| Crystal | Space group | Case | Method | Remark | Result | measured |
|---|---|---|---|---|---|---|
| ordered TiNiGe$_{0.5}$Si$_{0.5}$ | P2$_1$/m | -0.5% (010) biaxial strain | LDA | - | energy relative to the unstrained cell 0.663 meV/atom; mean in-plane stress, positive in tension -1.560 GPa | - |
| LuYSc$_2$O$_6$ | R32 | - | BLYP | doubtful: it includes the strain energy of another functional's geometry | formation energy -3.65 eV per atom | - |
| BaPbLaPO$_6$ | F-43m | +1% (001) biaxial strain | HSE06@PBE | - | computed band gap 4.40 eV | - |
| Pt5InAs | P4/mmm | +3% biaxial strain in the (100) plane | PBE | - | lattice constant c 7.369 Å; density 16.10 g/cm³; mean distance to the nearest neighbour 2.643 Å; shortest distance from As to its first shell of neighbours 2.520 Å; longest distance from As to its first shell of neighbours 2.611 Å; strain normal to the (100) plane -3.899 % | unstrained Pt5InAs (tetragonal, P4/mmm): a = 3.997, c = 7.055 Å |
| YScTa$_2$O$_8$ | C2 | - | LDA | - | formation energy -3.61 eV per atom | - |
| cubic barium fluoride | - | - | PW91 | - | computed smallest direct gap 6.807 eV | smallest direct gap 11.0 eV (far-UV reflectance) |
| Ta | Im-3m | - | MS2 | - | volume 17.6 Å³ per atom | volume 18.06 Å³/atom (diffraction) |
| Sn$_2$GeSeTe$_2$ | P3m1 | - | PET-OMat-S (machine-learned potential) | - | formation energy -0.26 eV per atom | - |
| ordered CdSn$_{0.5}$Ge$_{0.5}$O$_3$ | R3 | - | PBE | - | computed band gap 0.87 eV | - |
| Dy$_2$Fe$_{12}$P$_7$ | P-6 | - | PBE | - | volume 12.0 Å³ per atom | - |
| KScTi$_2$O$_6$ | P4/mmm | - | MACE-MPA-0 (machine-learned potential) | - | elastic constant C11 288.0 GPa; elastic constant C12 127.8 GPa; elastic constant C13 101.1 GPa; elastic constant C33 401.4 GPa; elastic constant C44 -0.17 GPa | - |
| gold | Im-3m | - | PET-OMAD-S (machine-learned potential) | - | elastic constant C11 155.9 GPa; elastic constant C12 169.2 GPa; elastic constant C44 57.32 GPa | - |
| wurtzite CdSe | P63mc | - | LDA | - | volume 27.0 Å³ per atom | volume 28.05 Å³/atom (diffraction) |
| Gd$_2$Co$_{17}$C$_3$ | R-3m | - | PBE+U | - | net magnetic moment 0.27 μB per atom | - |
| Ti$_3$N$_2$O$_3$ | Cm | -0.5% (010) biaxial strain | PBE | - | energy relative to the unstrained cell 0.600 meV/atom; mean in-plane stress, positive in tension -1.426 GPa | - |
| TaS2 | - | sheet, -1.6% biaxial strain in its plane | PBE | without LO-TO splitting | highest zone-center phonon frequency 390 cm⁻¹ | - |